Simulation summary

| Formula | Space group | Theory | Volume per atom [Å³/atom] | experimental value |
|---|---|---|---|---|
| C15 ThRu2 | - | r2SCAN meta-GGA | 18.6 | volume 18.67 Å³/atom (diffraction) |
| monoclinic strontium bismuth iron oxide Sr2BiFeO6 | P2_1/c | r2SCANh | 13.1 | - |